## ordered Cs0.5K0.5Br (R-3m, rhombohedral)
HSE06+BSE results
lowest direct exciton binding energy: 0.880 eV
energy of the first bright exciton: 4.520 eV
index of refraction at 589 nm (excitons included): 1.802

## AuCaLa2Sr (P4/mmm, tetragonal)
MACE-MPA-0 (machine-learned potential) results
isotropic shear modulus μ (Hill approximation): 10.28 GPa
Young's modulus (Voigt–Reuss–Hill average): 27.30 GPa
C11: 56.38 GPa
C12: 26.52 GPa
C13: 15.72 GPa
C33: 28.49 GPa

## HfIn3N4 (Pm-3m, cubic)
HSE06 hybrid DFT results
atomic volume: 13 Å^3/atom

## lonsdaleite germanium, uniaxially strained by +2% along [1-100]
vdW-DF3-opt2 results
remark: without LO-TO splitting
top zone-centre optical mode: 283 cm^-1
experiment: unstrained Ge (4-layer polytype, P63/mmc): highest zone-centre phonon = 299 cm⁻¹ (powder, Raman)

## Ruddlesden-Popper Fe2O6Sr3
optB86b-vdW results
remark: not the ground state
magnetic moment: 0.8 μB/atom

## Hg3MgNiRh (C2/m, monoclinic)
HISS results
DOS within ~0.4 eV of EF: 0.300 states/eV per atom
alloy formation enthalpy from the I422 parent compounds Mg4RhNi and Hg4RhNi: -45.49 meV atom⁻¹

## HLaO3Se (P2_1/m, monoclinic), at the lattice parameters of LaSeO3F
r2SCAN meta-GGA results
lowest ω_opt(Γ) (< 0 if imaginary): 37.82 cm^-1

## Al3Au4Ca (P4/mmm, tetragonal), at the lattice parameters of CaMg3Au4
HISS+SOC results
theoretical band gap Eg: 0.0 eV

## ordered Cd0.8Hg0.2Se0.2Te0.8 (I-4m2, tetragonal)
DFT-LDA results
ΔHf: -0.3 eV per atom

## RbAu2PS4 (I222)
r2SCAN meta-GGA results
remark: doubtful
electron effective mass: 0.60 m₀

## CuLaSb (P-6m2, hexagonal), at the lattice parameters of LaPtSb
r2SCAN meta-GGA results
avg. NN distance rNN: 2.887 Å
mean distance between the copper site and the 3 closest atoms: 2.636 Å

## AsGa2N2Sb (P3m1, trigonal), at the lattice parameters of Ga2AlN2As
r2SCAN meta-GGA results
remark: doubtful
unscreened plasma energy averaged over polarisation directions: 3.526 eV
bare in-plane plasma frequency ωp,ab: 3.851 eV
ρ × λ parallel to the c axis: 28.36 10⁻¹⁶ Ω m²

## CaMgTl2Cl6 (R-3)
GAM results
electron effective mass: 0.60 m₀

## HfNi2Si2 (I4/mmm, tetragonal), P = 5 GPa
HSEsol results
remark: without LO-TO splitting
top zone-centre optical mode: 536 cm^-1

## zinc fluorozirconate (R-3, rhombohedral)
ωB97X results
theoretical band gap Eg: 13.6 eV

## HfRh (Cmcm, orthorhombic)
r²SCAN+rVV10 results
DOS within ~0.2 eV of EF: 0.540 states/eV per atom
mean magnitude of the group velocity on the Fermi surface: 4.527 10⁵ m/s

## AgScSe2 (P-42_1m, tetragonal)
MS0 results
atomic volume: 22 Å^3/atom

## D019 Mg3Y
DFT (PBEsol) results
DOS within ~0.2 eV of EF: 0.856 states/eV per atom

## GeSiC2 (R3m)
r2SCAN meta-GGA results
remark: without LO-TO splitting
top zone-centre optical mode: 902 cm^-1

## HfMoSn2S8 (C2/m), +1.5% biaxial strain in the (010) plane, other dimensions held
PET-OMat-S (machine-learned potential) results
remark: without LO-TO splitting
top zone-centre optical mode: 319 cm^-1

## Bi2O6Ra (P-31m, trigonal)
PET-MAD-S 1.6 (machine-learned potential) results
bulk modulus B: 69 GPa

## HfTiNb2Ge2 (I4mm)
PET-MAD-S 1.6 (machine-learned potential) results
isotropic shear modulus μ (Hill approximation): 36.91 GPa
Young's modulus (Voigt–Reuss–Hill average): 101.5 GPa
C11: 163.2 GPa
C12: 161.3 GPa
C13: 70.41 GPa
C33: 295.9 GPa

## Ba3P2O8 (R-3m), +4.5% shear strain between [1-100] and [11-20]
DFT (PBEsol) results
lowest ω_opt(Γ) (< 0 if imaginary): 55.37 cm^-1
relative permittivity εr (electronic contribution, averaged over directions): 3.382
long-wavelength refractive index n∞ averaged over polarisation directions: 1.839
experiment: unstrained Ba3P2O8 (R-3m): refractive index = 1.514 (at 589 nm, least principal value)

## bismuth oxytelluride (I4/mmm, tetragonal), (001) biaxial strain, ε = -0.8%
r2SCAN meta-GGA results
lattice constant a: 3.957 Å
c lattice constant: 12.88 Å
density ρ: 9.512 g/cm3
avg. NN distance rNN: 2.553 Å
smallest first-neighbour distance of oxygen: 2.334 Å
maximum first-shell bond length around oxygen: 2.334 Å
experiment: unstrained Bi2O2Te (tetragonal layered, I4/mmm): a = 3.98, c = 12.7 Å

## ordered Zn0.25Cd0.75Se0.25Te0.75 (Pmm2, orthorhombic)
GLLB-SC results
theoretical lowest direct band-gap energy E_dir: 1.218 eV

## FrRb3I4 (Cmmm), on the lattice of FrK3I4
r2SCAN meta-GGA results
avg. NN distance rNN: 3.612 Å
mean distance between the rubidium site and the 6 closest atoms: 3.631 Å

## BCuTe2 (I-42d, tetragonal)
DFT (PBEsol) results
atomic volume: 21 Å^3/atom

## S2SnTe2W (C2, monoclinic)
HSE06 hybrid DFT results
theoretical band gap Eg: 1.8 eV

## Al4AsGa3P6 (R3m, rhombohedral)
DFT-LDA results
theoretical band gap Eg: 1.1 eV

## Ag2GaTi3 (P4/mmm, tetragonal)
HSE06 hybrid DFT results
ΔHf: -0.1 eV per atom

## Li2AgAsS4 (I-42m)
HSE06 hybrid DFT results
theoretical band gap Eg: 2.6 eV

## Cd2H8PdPt (C2/m, monoclinic)
HSE12+SOC results
theoretical band gap Eg: 0.0 eV